First-principles data

formula  space group  system  functional  remark  result  expt.
Be2SeTe  I-42d  -  r2SCAN  -  cell volume per atom 19.8 Å³ per atom  -
Cs2SrI3Cl  Immm  -  r2SCAN+D4  doubtful  direction-averaged hole mass m$_{h}$ (harmonic mean) 1.851 m_0  -
ordered Ba$_{0.25}$Sr$_{0.75}$CaSb  Amm2  -  PET-OMat-S (machine-learned potential)  -  formation energy per atom -0.91 eV/atom  -
In$_{3}$HgCd$_{2}$Sb$_{3}$S$_{3}$  Cm  -  r2SCAN  -  highest zone-center phonon frequency of the computed cell 280.1 cm^-1; enthalpy of mixing ΔH$_{mix}$ from the R3m end members CdInSbS and HgInSbS -2.123 meV/atom  -
ordered K$_{0.5}$Rb$_{0.5}$MgAgTe$_{2}$  C222  -  PBEsol  -  cell volume per atom 30.3 Å³ per atom  -
fluorite-type SnO$_{2}$  -  -  SevenNet-l3i5 (machine-learned potential)  -  ΔE relative to Cc -108.9 meV/atom  -
AgCu$_{3}$Nb$_{6}$  Amm2  -1.5% biaxial strain in the (010) plane  HSE06  -  computed band gap 0.00 eV  -
SiP  P-3m1  -  r2SCAN+D3(BJ)  -  formation energy per atom -0.17 eV/atom  SiP (Cmc21): formation enthalpy = -15 kcal/mol
AgRb$_{2}$Cs$_{3}$Sb$_{2}$  R-3m  -  PBEsol  -  softest optical mode frequency at q = 0 (negative if unstable) 31.50 cm^-1; orientationally averaged electronic relative permittivity ε$_{r}$,∞ 7.198; directionally averaged long-wavelength refractive index 2.683  -
wurtzite ZnSe  P63mc  -3% biaxial strain in the (10-10) plane  HSE06  -  computed band gap 2.54 eV  unstrained ZnSe (wurtzite, P63mc): band gap = 2.8 eV (0 K, direct)
ordered Nb$_{2.5}$Ta$_{0.5}$Sn  P-4m2  -  LDA  -  average DOS within approximately ±0.2 eV of the Fermi level 1.280 states/eV per atom  -
ZnRb$_{2}$Cl$_{2}$Br$_{2}$  I4/mmm  -  LDA  without LO-TO splitting  highest optical phonon frequency at Γ 223 cm^-1  -
SnCGeSi$_{5}$  Pmm2  +4.5% shear strain between [001] and [010]  r2SCAN  -  softest optical mode frequency at q = 0 (negative if unstable) 76.59 cm^-1  -
CuLa$_{2}$LiO$_{2}$S$_{2}$  P-4m2  +1.6% biaxial strain in the (100) plane  PBEsol+D3  -  cell volume per atom 16.5 Å³ per atom  -
Ir$_{2}$MoZr$_{3}$  Cmmm  -  PET-MAD-S 1.6 (machine-learned potential)  -  cell volume per atom 18.1 Å³ per atom  -
In$_{8}$Au$_{3}$Ag  Pm-3m  -  r2SCAN  -  average DOS within approximately ±0.4 eV of the Fermi level 0.317 states/eV per atom; highest zone-center phonon frequency of the computed cell 148.6 cm^-1; enthalpy of mixing ΔH$_{mix}$ from the Fm-3m end members AuIn$_{2}$ and AgIn$_{2}$ 0.684 meV/atom  -
zinc-blende ZnS  -  -  PBEsol  -  static dielectric constant κ 9.0  static permittivity = 8.9 (300 K, oscillator fit to infrared reflectivity)
OsB  I4$_{1}$md  -  PBEsol  -  average DOS within approximately ±0.2 eV of the Fermi level 0.532 states/eV per atom; average Fermi velocity 3.916 10⁵ m/s; direction-averaged Drude plasma frequency 5.083 eV; free-carrier plasma energy in the ab plane 5.221 eV; c-axis unscreened plasma energy 4.796 eV; ρ × λ (directional average) 8.987 10⁻¹⁶ Ω m²  -
GaIn$_{2}$YO$_{6}$  P-6m2  -  PBEsol  -  formation energy per atom -2.08 eV/atom  -
ordered Ti$_{0.5}$Zr$_{0.5}$Si  C2/m  -  PET-MAD-S 1.6 (machine-learned potential)  without LO-TO splitting  highest optical phonon frequency at Γ 354 cm^-1  -
Mo$_{5}$Ti  Cmmm  -  r2SCAN+SOC  -  cell volume per atom 15.6 Å³ per atom  -
GaY$_{3}$N  Pm-3m  -  HISS  -  cell volume per atom 21.1 Å³ per atom  -
InB$_{4}$P$_{4}$Sb  I-4  -  PBEsol  -  formation energy per atom -0.08 eV/atom  -
PbP2O6  C2/m  -  LDA+U  doubtful  electron effective mass m* 0.60 m_0  -